Relaxed structures from a DFT study of Ag on Ti's site in Pb2ZrTiO6 (R3m)

They can include metastable forms and reference structures, such as a clean host or a free molecule. Learned potentials proposed many of the starting structures, and made any amorphous part.

A periodic cell (AgO36Pb12Ti5Zr6, charge +1), relaxed in r2SCAN with forces of up to 0.25 eV/Å left:
60
Lattice="5.7339 -6.621 -4.7477 -2.867 8.2762 -4.7477 5.7339 6.621 4.7477" pbc="T T T"
O 4.218 2.466 -7.609
Ag 2.868 1.648 -6.388
O 5.742 -1.656 -5.303
O 4.312 0.797 -5.314
O 2.856 3.316 -5.297
O 1.432 5.789 -5.306
O 4.306 5.786 -5.3
O 7.174 5.805 -5.31
Pb 2.884 -1.582 -4.811
Pb 0.035 3.309 -4.8
Pb 5.696 3.281 -4.814
Zr 5.762 -0.007 -3.863
Zr 8.605 4.912 -3.902
Zr 2.864 4.967 -3.868
O 4.214 -0.878 -2.866
O 5.718 1.764 -2.877
O 1.346 4.086 -2.859
O 4.382 4.085 -2.862
O 7.081 4.097 -2.851
O 2.87 6.705 -2.87
O 8.61 6.729 -2.91
O 1.508 9.025 -2.873
O 4.213 9.039 -2.878
O 7.236 9.055 -2.87
O 7.242 -0.87 -2.849
Pb 5.747 -3.258 -2.46
Pb 2.869 1.65 -2.469
Pb 0.046 6.601 -2.456
Pb 5.693 6.605 -2.468
Pb 8.634 1.645 -2.442
Ti 2.871 -1.662 -1.505
Ti 8.612 -1.676 -1.489
Ti 0.002 3.308 -1.501
Ti 5.748 3.318 -1.534
Ti 2.867 8.286 -1.504
O 2.837 0.006 -0.572
O 8.622 -0.003 -0.569
O 1.416 2.454 -0.567
O 4.295 2.484 -0.55
O 7.157 2.46 -0.554
O 10.05 2.451 -0.561
O 5.704 4.96 -0.571
O 1.439 7.447 -0.563
O 7.172 7.398 -0.567
O 4.293 7.45 -0.571
O 2.863 9.946 -0.566
O 4.29 12.428 -0.562
Pb 5.745 -0.004 -0.053
Pb 2.877 4.96 -0.061
Zr 2.916 1.673 0.836
Zr 8.564 1.686 0.844
Zr 5.72 6.614 0.857
O 2.854 3.425 1.864
O 8.586 3.409 1.887
O 4.229 5.748 1.884
O 7.235 5.734 1.881
O 5.725 8.368 1.872
O 4.377 10.704 1.889
Pb 5.766 3.358 2.295
Pb 5.742 6.638 4.564

A periodic cell (AgO78Pb26Ti12Zr13, charge +1), relaxed in r2SCAN:
130
Lattice="11.4679 -3.3105 4.7477 8.6009 1.6552 -9.4954 2.867 8.2762 9.4954" pbc="T T T"
O 9.952 2.454 -7.639
Ag 8.602 1.655 -6.4
O 7.158 0.799 -5.326
O 10.054 0.812 -5.328
O 12.907 0.821 -5.329
O 15.783 0.824 -5.32
O 8.599 3.324 -5.311
Pb 11.442 3.3 -4.794
Zr 11.485 -0.005 -3.871
Zr 17.168 0.025 -3.903
Zr 8.604 4.982 -3.868
O 12.979 -0.881 -2.881
O 15.676 -0.874 -2.888
O 18.707 -0.875 -2.889
O 5.736 1.755 -2.879
O 11.471 1.756 -2.875
O 17.204 1.758 -2.881
O 7.079 4.097 -2.872
O 10.124 4.094 -2.875
O 12.814 4.093 -2.874
Pb 8.603 1.652 -2.465
Pb 11.476 6.623 -2.463
Pb 14.338 1.675 -2.438
Ti 14.342 -1.653 -1.504
Ti 5.742 3.312 -1.516
Ti 11.468 3.301 -1.513
Ti 17.204 3.313 -1.51
O 2.84 0.001 -0.578
O 8.6 0.002 -0.583
O 14.333 0.001 -0.582
O 4.29 2.475 -0.571
O 7.165 2.482 -0.58
O 10.034 2.483 -0.581
O 12.901 2.484 -0.575
O 15.769 2.485 -0.58
O 18.643 2.486 -0.578
O 11.468 4.975 -0.566
O 17.202 4.969 -0.579
O 10.05 7.468 -0.581
O 12.889 7.461 -0.582
Pb 5.761 -0.015 -0.044
Pb 11.472 0.007 -0.043
Pb 17.231 -0.006 -0.045
Pb 8.586 4.955 -0.042
Pb 14.357 4.953 -0.043
Zr 2.907 1.673 0.842
Zr 11.468 6.579 0.841
Zr 8.604 1.655 0.864
Zr 14.343 1.651 0.871
Zr 17.214 6.616 0.87
O 11.478 8.372 1.844
O 11.47 -1.566 1.872
O 4.389 0.771 1.868
O 7.086 0.768 1.866
O 10.12 0.769 1.867
O 12.82 0.771 1.869
O 15.854 0.77 1.872
O 2.868 3.41 1.864
O 8.598 3.412 1.864
O 14.345 3.411 1.866
O 20.084 3.404 1.871
O 7.25 5.746 1.868
O 12.99 5.744 1.866
O 15.685 5.749 1.868
O 18.733 5.737 1.867
O 9.946 5.752 1.868
Pb 8.618 -1.647 2.285
Pb 14.33 -1.645 2.287
Pb 5.745 3.318 2.31
Pb 11.471 3.303 2.307
Pb 17.2 3.307 2.304
Pb 8.554 8.246 2.292
Pb 14.391 8.241 2.292
Ti 5.734 0.008 3.233
Ti 11.47 0.004 3.238
Ti 8.603 4.964 3.239
Ti 14.334 4.961 3.237
Ti 20.072 4.973 3.244
O 10.045 -0.851 4.167
O 12.896 -0.847 4.168
O 5.738 1.653 4.168
O 11.467 1.653 4.17
O 17.201 1.653 4.171
O 4.304 4.142 4.167
O 7.166 4.136 4.167
O 10.031 4.132 4.165
O 12.904 4.13 4.165
O 15.771 4.138 4.166
O 18.638 4.14 4.169
O 8.589 6.625 4.169
O 14.343 6.624 4.168
O 20.089 6.625 4.17
Pb 8.606 1.683 4.705
Pb 14.327 1.672 4.703
Pb 5.73 6.609 4.699
Pb 17.199 6.605 4.7
Pb 11.469 6.674 4.697
Zr 5.73 3.309 5.621
Zr 11.469 3.331 5.614
Zr 17.196 3.308 5.614
Zr 8.588 8.27 5.629
O 7.256 2.436 6.616
O 9.952 2.436 6.615
O 12.979 2.429 6.614
O 15.674 2.438 6.614
O 5.734 5.072 6.613
O 11.469 5.071 6.619
O 17.207 5.067 6.611
O 4.386 7.402 6.616
O 7.083 7.412 6.621
O 10.117 7.398 6.617
O 12.817 7.404 6.614
Pb 11.476 0.062 7.043
Pb 14.331 4.967 7.045
Pb 8.611 4.967 7.053
Ti 14.34 1.655 7.981
Ti 5.732 6.617 7.992
Ti 11.471 6.623 7.98
O 12.899 0.826 8.915
O 14.336 3.31 8.912
O 7.168 5.797 8.92
O 10.035 5.794 8.918
O 12.902 5.791 8.915
O 15.77 5.793 8.911
O 18.64 5.792 8.915
Pb 11.476 3.324 9.445
Zr 14.34 4.966 10.35
O 12.825 4.088 11.365
O 8.606 6.715 11.367
Pb 14.342 4.973 14.056

A periodic cell (AgO36Pb12Ti5Zr6, charge -2, atomic moments summing to 1 μB), relaxed in r2SCAN with forces of up to 0.22 eV/Å left:
60
Lattice="5.7339 -6.621 -4.7477 -2.867 8.2762 -4.7477 5.7339 6.621 4.7477" pbc="T T T"
O 4.082 2.717 -7.683
Ag 2.9 1.767 -6.218
O 4.481 0.555 -5.283
O 2.424 3.635 -5.257
O 4.359 5.701 -5.262
O 7.176 5.892 -5.328
O 5.713 -1.791 -5.159
O 1.447 6.107 -5.205
Pb 2.938 -1.355 -4.889
Pb 5.786 3.338 -4.799
Pb 0.106 3.365 -4.82
Zr 8.634 4.909 -3.918
Zr 5.757 0.004 -3.833
Zr 2.879 5.032 -3.828
O 8.523 6.643 -2.994
O 6.928 8.892 -3.046
O 7.218 -1.039 -2.855
O 0.189 1.783 -2.885
O 5.909 1.772 -2.896
O 6.937 4.242 -2.919
O 1.328 8.893 -2.873
O 4.023 9.289 -2.851
O 3.053 -3.217 -2.751
O 4.154 -0.759 -2.812
O 4.238 3.929 -2.829
O 1.224 4.329 -2.824
O 2.963 6.806 -2.844
Pb 2.791 1.673 -2.46
Pb 6.021 6.723 -2.539
Pb 5.59 -3.29 -2.437
Pb 8.581 1.657 -2.437
Pb 0.063 6.683 -2.436
Ti 2.817 -1.62 -1.489
Ti 8.54 -1.628 -1.489
Ti -0.03 3.333 -1.481
Ti 5.693 3.369 -1.513
Ti 2.911 8.27 -1.51
O 8.397 0.028 -0.601
O 2.689 0.056 -0.593
O 4.393 2.336 -0.568
O 1.554 2.615 -0.634
O 7.208 2.622 -0.634
O 2.566 9.927 -0.568
O 10.103 2.347 -0.549
O 5.537 4.911 -0.484
O 7.179 7.199 -0.491
O 1.529 7.291 -0.55
O 4.328 7.628 -0.507
O 4.354 12.289 -0.534
Pb 5.607 0.025 -0.072
Pb 2.812 4.974 -0.074
Pb 11.335 0.037 -0.002
Zr 2.828 1.687 0.835
Zr 8.458 1.784 0.85
Zr 5.7 6.634 0.878
O 3.067 3.426 1.856
O 7.154 5.633 1.91
O 4.137 5.894 1.923
O 4.263 10.609 1.988
Pb 5.61 3.409 2.273

A periodic cell (AgO78Pb26Ti12Zr13, charge -2, atomic moments summing to 1 μB), relaxed in r2SCAN:
130
Lattice="11.4679 -3.3105 4.7477 8.6009 1.6552 -9.4954 2.867 8.2762 9.4954" pbc="T T T"
O 9.863 2.728 -7.63
Ag 8.624 1.717 -6.223
O 10.234 0.529 -5.289
O 8.165 3.64 -5.304
O 13.05 0.681 -5.232
Pb 11.521 3.319 -4.783
Zr 17.145 0.065 -3.92
Zr 11.526 -0.027 -3.824
Zr 8.605 4.989 -3.837
O 18.449 -1.171 -3.091
O 15.58 -0.747 -2.884
O 5.924 1.763 -2.89
O 11.636 1.752 -2.874
O 10.027 3.935 -2.872
O 12.722 4.224 -2.915
O 12.934 -1.073 -2.798
O 17.382 1.716 -2.764
O 6.984 4.28 -2.826
Pb 11.494 6.608 -2.473
Pb 8.569 1.622 -2.439
Pb 14.389 1.682 -2.444
Ti 14.357 -1.664 -1.491
Ti 5.738 3.318 -1.502
Ti 11.468 3.265 -1.51
Ti 17.231 3.327 -1.501
O 8.511 -0.009 -0.566
O 4.408 2.318 -0.561
O 10.122 2.346 -0.573
O 7.282 2.574 -0.605
O 12.978 2.576 -0.59
O 11.338 4.93 -0.596
O 16.991 5.027 -0.63
O 12.984 7.249 -0.634
O 2.727 -0.023 -0.546
O 14.239 -0.027 -0.537
O 15.838 2.4 -0.545
O 18.674 2.826 -0.45
O 10.074 7.569 -0.53
Pb 17.277 0.013 -0.074
Pb 5.701 -0.036 -0.041
Pb 11.469 -0.023 -0.037
Pb 8.575 4.897 -0.028
Pb 14.389 4.894 -0.049
Pb 11.431 9.877 -0.013
Zr 11.48 6.515 0.848
Zr 8.595 1.613 0.873
Zr 14.359 1.616 0.882
Zr 2.89 1.671 0.867
Zr 17.181 6.609 0.863
O 11.769 8.28 1.68
O 8.751 3.376 1.84
O 18.639 5.583 1.815
O 11.647 -1.561 1.884
O 4.289 0.597 1.879
O 10.074 0.665 1.88
O 6.991 0.918 1.869
O 12.745 0.903 1.866
O 3.059 3.414 1.882
O 14.442 3.377 1.857
O 20.248 3.458 1.899
O 7.189 5.574 1.913
O 12.966 5.65 1.925
O 9.901 5.841 1.936
O 15.665 5.758 1.884
O 15.771 0.662 1.958
Pb 8.537 -1.712 2.269
Pb 14.315 -1.666 2.303
Pb 11.479 3.221 2.319
Pb 5.762 3.313 2.278
Pb 17.215 3.326 2.285
Pb 14.217 8.199 2.293
Pb 8.702 8.378 2.263
Ti 20.076 4.951 3.244
Ti 5.693 -0.018 3.251
Ti 11.468 -0.024 3.26
Ti 14.355 4.92 3.266
Ti 8.63 4.981 3.263
O 19.827 6.649 4.089
O 10.106 -0.916 4.199
O 7.235 -0.669 4.157
O 13.006 -0.703 4.161
O 5.515 1.64 4.175
O 11.366 1.637 4.184
O 7.253 3.913 4.159
O 12.976 3.975 4.189
O 18.68 4.028 4.171
O 10.07 4.133 4.181
O 15.834 4.093 4.168
O 4.379 4.257 4.184
O 10.043 8.78 4.214
O 17.129 1.579 4.269
O 8.433 6.486 4.313
O 14.389 6.463 4.283
Pb 11.533 6.843 4.645
Pb 14.357 1.695 4.708
Pb 8.652 1.751 4.66
Pb 5.744 6.648 4.693
Pb 17.191 6.588 4.697
Zr 5.754 3.315 5.6
Zr 17.233 3.296 5.64
Zr 11.492 3.35 5.639
Zr 8.599 8.262 5.645
O 7.153 2.253 6.597
O 12.936 2.322 6.631
O 9.859 2.568 6.611
O 15.628 2.572 6.645
O 5.934 5.048 6.61
O 17.329 5.042 6.63
O 4.317 7.247 6.629
O 6.99 7.531 6.649
O 11.594 5.031 6.702
O 10.066 7.299 6.674
O 12.787 7.464 6.667
Pb 11.484 -0.03 7.041
Pb 8.619 4.991 7.025
Pb 14.388 4.988 7.056
Ti 14.344 1.663 7.997
Ti 5.725 6.611 8.001
Ti 11.485 6.593 7.992
O 7.234 5.938 8.947
O 18.707 5.856 8.924
O 12.99 0.727 8.95
O 14.234 3.3 8.955
O 10.107 5.691 8.957
O 15.864 5.657 8.964
O 12.983 5.903 8.967
Pb 11.455 3.304 9.429
Zr 14.331 4.955 10.386
O 12.753 4.236 11.408
O 8.782 6.692 11.391

A periodic cell (AgO36Pb12Ti5Zr6, charge -2, atomic moments summing to 0.9 μB), relaxed in r2SCAN with forces of up to 0.19 eV/Å left:
60
Lattice="5.7339 -6.621 -4.7477 -2.867 8.2762 -4.7477 5.7339 6.621 4.7477" pbc="T T T"
Pb 2.839 1.71 -9.354
O 4.156 2.707 -7.607
Ag 3.185 1.863 -5.811
O 4.457 0.322 -5.413
O 2.356 3.675 -5.347
O 4.369 5.667 -5.304
O 7.173 5.78 -5.322
O 5.855 -1.816 -5.15
O 1.481 6.118 -5.203
Pb 2.894 -1.43 -4.894
Pb 0.096 3.345 -4.829
Pb 5.918 3.39 -4.809
Zr 5.78 -0.027 -3.862
Zr 8.689 4.906 -3.887
Zr 2.931 5.03 -3.848
O 8.516 6.641 -2.992
O 7.021 8.955 -2.952
O 5.896 1.749 -2.946
O 0.188 1.77 -2.856
O 7.014 4.189 -2.87
O 1.416 8.931 -2.856
O 7.252 -0.96 -2.829
O 4.149 -0.749 -2.841
O 4.292 3.941 -2.842
O 1.285 4.282 -2.848
O 2.957 6.772 -2.844
O 4.099 9.227 -2.816
O 3.053 -3.224 -2.736
Pb 5.642 -3.335 -2.482
Pb 0.153 6.607 -2.498
Pb 6.172 6.818 -2.487
Pb 8.558 1.61 -2.411
Pb 2.829 1.652 -2.41
Ti 2.871 -1.627 -1.486
Ti 8.588 -1.644 -1.478
Ti -0.002 3.299 -1.472
Ti 5.716 3.367 -1.514
Ti 2.945 8.25 -1.496
O 2.732 0.043 -0.561
O 4.398 2.318 -0.596
O 7.198 2.523 -0.624
O 1.57 2.561 -0.607
O 1.513 7.303 -0.571
O 8.467 -0.015 -0.543
O 10.125 2.366 -0.511
O 4.338 7.568 -0.474
O 2.651 9.882 -0.514
O 4.394 12.277 -0.511
O 5.597 4.86 -0.434
O 7.238 7.183 -0.424
Pb 5.688 0.034 -0.061
Pb 2.822 4.948 -0.072
Zr 2.891 1.677 0.868
Zr 8.511 1.759 0.876
Zr 5.714 6.627 0.911
O 3.061 3.446 1.831
O 7.15 5.608 1.954
O 4.18 5.846 1.969
O 4.326 10.64 2.027
Pb 5.681 3.448 2.281

A periodic cell (AgO36Pb12Ti5Zr6, atomic moments summing to 1 μB), relaxed in r2SCAN with forces of up to 0.25 eV/Å left:
60
Lattice="5.7339 -6.621 -4.7477 -2.867 8.2762 -4.7477 5.7339 6.621 4.7477" pbc="T T T"
O 4.259 2.472 -7.612
Ag 2.862 1.636 -6.377
O 5.669 -1.653 -5.309
O 4.309 0.783 -5.309
O 3.068 3.455 -5.253
O 1.439 5.821 -5.28
O 7.199 5.781 -5.35
O 4.334 5.863 -5.263
Pb 2.919 -1.575 -4.826
Pb 5.511 3.245 -4.849
Zr 8.513 4.851 -3.951
Zr 5.8 -0.025 -3.899
Zr 2.821 4.978 -3.838
O 8.796 6.645 -3.047
O 4.157 -0.813 -2.88
O 5.566 1.743 -2.88
O 4.321 8.981 -2.904
O 7.246 9.04 -2.862
O 1.587 9.082 -2.859
O 7.204 -0.889 -2.818
O 7.117 4.014 -2.788
O 1.348 4.068 -2.823
O 4.4 4.147 -2.841
O 2.95 6.736 -2.844
Pb 3.032 1.59 -2.497
Pb 8.731 1.624 -2.463
Pb -0.214 6.458 -2.547
Pb 5.578 6.717 -2.49
Pb 5.925 -3.309 -2.442
Ti 2.921 -1.683 -1.513
Ti 8.645 -1.659 -1.502
Ti 0.044 3.28 -1.499
Ti 5.774 3.334 -1.528
Ti 2.808 8.251 -1.526
O 2.786 -0.001 -0.561
O 8.632 0.006 -0.587
O 4.238 2.491 -0.58
O 9.988 2.516 -0.604
O 4.304 7.415 -0.582
O 3.031 9.912 -0.594
O 4.338 12.388 -0.584
O 7.089 2.398 -0.515
O 1.363 2.461 -0.505
O 5.659 4.897 -0.495
O 7.166 7.355 -0.524
O 1.47 7.484 -0.492
Pb 0.161 -0.07 -0.177
Pb 5.875 0.023 -0.082
Pb 2.981 4.938 -0.089
Pb 5.649 9.931 -0.069
Zr 2.958 1.645 0.839
Zr 8.658 1.689 0.826
Zr 5.752 6.626 0.841
O 4.409 10.764 1.825
O 2.787 3.407 1.873
O 8.566 3.415 1.876
O 4.185 5.749 1.851
O 7.183 5.695 1.912
O 5.608 8.368 1.887
Pb 5.893 3.367 2.24

A periodic cell (AgO78Pb26Ti12Zr13, atomic moments summing to 1 μB), relaxed in r2SCAN:
130
Lattice="11.4679 -3.3105 4.7477 8.6009 1.6552 -9.4954 2.867 8.2762 9.4954" pbc="T T T"
O 9.95 2.463 -7.629
Ag 8.599 1.65 -6.36
O 7.155 0.748 -5.293
O 10.064 0.757 -5.326
O 12.912 0.839 -5.277
O 15.777 0.806 -5.305
O 8.687 3.484 -5.253
Pb 11.38 3.281 -4.781
Zr 11.488 -0.018 -3.858
Zr 17.191 0.023 -3.877
Zr 8.595 4.985 -3.82
O 15.68 -0.899 -2.891
O 5.71 1.766 -2.864
O 11.377 1.762 -2.886
O 12.846 4.024 -2.862
O 12.983 -0.855 -2.837
O 18.674 -0.888 -2.833
O 17.167 1.756 -2.843
O 7.087 4.09 -2.834
O 10.166 4.188 -2.839
Pb 11.442 6.593 -2.455
Pb 8.617 1.599 -2.44
Pb 14.381 1.697 -2.432
Ti 14.335 -1.644 -1.486
Ti 5.741 3.305 -1.484
Ti 11.472 3.274 -1.501
Ti 17.222 3.319 -1.488
O 2.825 0 -0.551
O 8.598 0.011 -0.577
O 14.385 0.001 -0.558
O 12.878 2.421 -0.574
O 7.155 2.473 -0.558
O 10.013 2.496 -0.575
O 15.739 2.532 -0.567
O 11.53 4.939 -0.574
O 17.199 4.995 -0.571
O 10.031 7.409 -0.589
O 12.881 7.449 -0.602
O 4.285 2.493 -0.542
O 18.61 2.527 -0.523
Pb 5.764 -0.032 -0.015
Pb 11.489 -0.006 -0.016
Pb 17.23 -0.004 -0.006
Pb 8.532 4.92 -0.016
Pb 14.374 4.934 -0.032
Zr 11.449 6.507 0.843
Zr 8.611 1.634 0.883
Zr 14.345 1.642 0.883
Zr 2.903 1.672 0.874
Zr 17.202 6.616 0.897
O 11.533 8.31 1.716
O 11.47 -1.554 1.897
O 4.394 0.793 1.903
O 7.09 0.762 1.871
O 10.143 0.804 1.891
O 12.83 0.763 1.881
O 15.878 0.812 1.888
O 2.8 3.412 1.908
O 8.554 3.398 1.874
O 14.293 3.407 1.871
O 20.024 3.457 1.892
O 7.248 5.747 1.881
O 9.943 5.713 1.894
O 15.714 5.696 1.89
O 13.033 5.791 1.882
O 18.747 5.802 1.896
Pb 8.565 -1.684 2.324
Pb 14.313 -1.677 2.321
Pb 11.472 3.231 2.331
Pb 5.797 3.284 2.319
Pb 17.188 3.298 2.333
Pb 14.231 8.187 2.288
Pb 8.582 8.288 2.329
Ti 5.698 -0.012 3.261
Ti 11.465 -0.023 3.274
Ti 14.322 4.949 3.257
Ti 8.601 4.966 3.266
Ti 20.065 4.959 3.264
O 10.035 -0.818 4.203
O 12.906 -0.83 4.189
O 5.777 1.655 4.174
O 11.5 1.663 4.182
O 17.237 1.651 4.194
O 4.285 4.135 4.195
O 7.154 4.131 4.174
O 10.011 4.102 4.183
O 12.886 4.141 4.175
O 15.741 4.086 4.184
O 18.608 4.177 4.196
O 8.581 6.609 4.2
O 14.362 6.609 4.192
O 20.101 6.625 4.191
Pb 8.582 1.677 4.724
Pb 14.3 1.673 4.725
Pb 5.727 6.61 4.724
Pb 17.221 6.615 4.722
Pb 11.451 6.701 4.717
Zr 5.712 3.3 5.629
Zr 11.456 3.332 5.638
Zr 17.188 3.309 5.64
Zr 8.583 8.275 5.648
O 9.946 2.436 6.638
O 15.679 2.417 6.632
O 7.256 2.452 6.615
O 12.999 2.487 6.624
O 5.743 5.069 6.617
O 11.452 5.077 6.644
O 17.164 5.065 6.635
O 4.401 7.424 6.625
O 7.078 7.415 6.644
O 10.116 7.414 6.637
O 12.805 7.406 6.626
Pb 11.537 0.009 7.105
Pb 14.338 4.95 7.066
Pb 8.578 4.954 7.074
Ti 14.35 1.666 8.007
Ti 5.718 6.606 8.009
Ti 11.463 6.603 8
O 14.382 3.345 8.92
O 7.153 5.794 8.944
O 10.017 5.827 8.941
O 12.899 5.796 8.936
O 18.644 5.781 8.916
O 12.874 0.954 8.963
O 15.772 5.834 8.95
Pb 2.9 8.187 9.378
Pb 11.476 3.299 9.469
Zr 14.334 4.97 10.376
O 12.841 4.074 11.386
O 8.611 6.723 11.387

A periodic cell (AgO78Pb26Ti12Zr13, atomic moments summing to 1 μB), relaxed in r2SCAN:
130
Lattice="11.4679 -3.3105 4.7477 8.6009 1.6552 -9.4954 2.867 8.2762 9.4954" pbc="T T T"
O 9.83 2.658 -7.596
Ag 8.565 1.667 -6.37
O 7.207 0.625 -5.316
O 12.945 0.745 -5.297
O 10.131 0.97 -5.3
O 8.267 3.51 -5.276
Pb 11.425 3.29 -4.801
Zr 11.445 -0.004 -3.871
Zr 17.144 0.035 -3.892
Zr 8.565 4.994 -3.833
O 18.56 -1.062 -2.896
O 12.88 -0.986 -2.87
O 15.568 -0.724 -2.875
O 5.87 1.78 -2.886
O 11.59 1.766 -2.869
O 10.017 3.983 -2.877
O 12.718 4.222 -2.875
O 17.328 1.756 -2.834
O 6.951 4.282 -2.83
Pb 8.549 1.621 -2.47
Pb 11.431 6.594 -2.48
Pb 14.315 1.668 -2.446
Ti 14.312 -1.644 -1.498
Ti 5.7 3.335 -1.5
Ti 11.436 3.28 -1.511
Ti 17.181 3.337 -1.495
O 8.439 0.02 -0.578
O 14.178 0.007 -0.562
O 4.332 2.364 -0.552
O 10.063 2.383 -0.573
O 15.787 2.42 -0.563
O 7.196 2.607 -0.567
O 12.919 2.595 -0.557
O 11.297 4.963 -0.597
O 17.01 5.013 -0.586
O 12.93 7.319 -0.619
O 10.066 7.583 -0.562
O 2.655 -0.004 -0.543
O 18.65 2.715 -0.509
Pb 17.251 0.009 -0.061
Pb 14.35 4.928 -0.052
Pb 5.722 0.008 -0.047
Pb 11.452 0.011 -0.04
Pb 8.537 4.933 -0.041
Zr 11.437 6.534 0.833
Zr 14.321 1.644 0.88
Zr 2.858 1.687 0.86
Zr 8.571 1.651 0.872
Zr 17.168 6.638 0.877
O 11.733 8.321 1.714
O 11.591 -1.542 1.884
O 4.272 0.665 1.88
O 10.029 0.678 1.881
O 15.739 0.663 1.92
O 6.974 0.924 1.876
O 12.719 0.911 1.879
O 2.968 3.432 1.886
O 8.707 3.417 1.862
O 14.456 3.405 1.876
O 20.201 3.462 1.895
O 7.155 5.64 1.88
O 12.907 5.61 1.867
O 18.629 5.655 1.866
O 9.853 5.881 1.893
O 15.602 5.852 1.877
Pb 8.558 -1.681 2.289
Pb 14.281 -1.636 2.296
Pb 5.725 3.321 2.294
Pb 11.444 3.262 2.303
Pb 17.143 3.336 2.297
Pb 8.562 8.26 2.285
Pb 14.278 8.268 2.28
Ti 5.686 0.009 3.245
Ti 8.577 4.979 3.248
Ti 14.293 4.971 3.245
Ti 11.43 0 3.262
Ti 20.037 4.968 3.252
O 10.067 -0.917 4.19
O 7.204 -0.688 4.2
O 12.937 -0.705 4.182
O 5.568 1.67 4.172
O 11.322 1.669 4.184
O 17.046 1.654 4.211
O 7.202 4.023 4.164
O 12.937 4.031 4.178
O 18.659 4.06 4.181
O 10.053 4.238 4.183
O 15.79 4.247 4.187
O 4.334 4.283 4.189
O 8.447 6.614 4.199
O 14.193 6.627 4.175
O 19.903 6.648 4.179
Pb 8.568 1.689 4.7
Pb 14.292 1.693 4.707
Pb 5.673 6.63 4.694
Pb 17.167 6.618 4.702
Pb 11.414 6.685 4.691
Zr 5.696 3.316 5.613
Zr 11.432 3.341 5.629
Zr 17.166 3.321 5.626
Zr 8.546 8.289 5.633
O 7.155 2.325 6.605
O 12.896 2.36 6.629
O 9.846 2.577 6.63
O 15.583 2.584 6.633
O 5.875 5.082 6.605
O 11.578 5.087 6.635
O 17.308 5.086 6.614
O 4.292 7.296 6.613
O 10.014 7.301 6.625
O 12.709 7.55 6.622
O 6.982 7.556 6.643
Pb 8.538 4.98 7.037
Pb 14.302 4.956 7.045
Pb 11.431 0.03 7.07
Ti 14.302 1.666 7.998
Ti 5.692 6.622 7.998
Ti 11.433 6.62 7.989
O 12.926 0.782 8.95
O 14.198 3.338 8.928
O 10.059 5.721 8.933
O 15.802 5.714 8.928
O 7.191 5.934 8.936
O 12.923 5.92 8.937
O 18.667 5.9 8.916
Pb 11.437 3.315 9.45
Zr 14.3 4.981 10.365
O 12.727 4.255 11.395
O 8.726 6.737 11.383
Pb 14.314 4.891 14.105

A periodic cell (AgO36Pb12Ti5Zr6, charge -3), relaxed in r2SCAN with forces of up to 0.13 eV/Å left:
60
Lattice="5.7339 -6.621 -4.7477 -2.867 8.2762 -4.7477 5.7339 6.621 4.7477" pbc="T T T"
Pb 2.889 1.704 -9.394
O 1.596 2.703 -7.761
O 4.417 2.35 -7.679
Ag 2.439 1.906 -5.598
O 4.327 0.434 -5.274
O 3.416 3.707 -5.309
O 1.371 5.638 -5.295
O 7.082 5.636 -5.32
O 5.967 -1.79 -5.183
O 4.269 6.145 -5.197
Pb 5.662 3.278 -4.86
Zr 5.725 -0.031 -3.861
Zr 8.54 4.894 -3.925
Zr 2.844 5.029 -3.827
O 5.552 1.78 -2.974
O 8.622 6.644 -3.034
O 7.38 -0.717 -2.85
O -1.263 4.218 -2.87
O 2.748 6.8 -2.88
O 4.363 8.915 -2.904
O 4.295 -0.961 -2.779
O 1.469 3.939 -2.844
O 4.482 4.32 -2.799
O 1.651 9.252 -2.828
O 7.164 4.041 -2.726
Pb 5.711 6.737 -2.587
Pb 5.771 -3.468 -2.507
Pb 8.625 1.646 -2.464
Pb -0.445 6.786 -2.537
Pb 2.826 1.59 -2.428
Ti 2.905 -1.674 -1.51
Ti 8.587 -1.617 -1.485
Ti 0.032 3.338 -1.5
Ti 5.71 3.342 -1.516
Ti 2.827 8.223 -1.509
O 4.21 2.447 -0.681
O 9.976 2.593 -0.654
O 6.968 6.86 -0.68
O 8.783 0.044 -0.601
O 1.387 2.333 -0.592
O 7.073 2.272 -0.643
O 4.237 7.265 -0.604
O 4.292 12.394 -0.59
O 2.968 -0.059 -0.53
O 1.434 7.535 -0.516
O 3.086 9.869 -0.541
O 5.679 4.667 -0.28
Pb 8.562 5.167 -0.197
Pb 5.808 0.015 -0.084
Pb 2.83 4.987 -0.052
Pb 5.627 10.037 -0.057
Zr 8.583 1.753 0.812
Zr 2.958 1.686 0.857
Zr 5.695 6.583 0.895
O 5.603 8.374 1.803
O 2.677 3.416 1.884
O 8.452 3.417 1.891
O 4.266 5.589 1.911
O 7.294 5.833 1.919
Pb 5.789 3.414 2.254
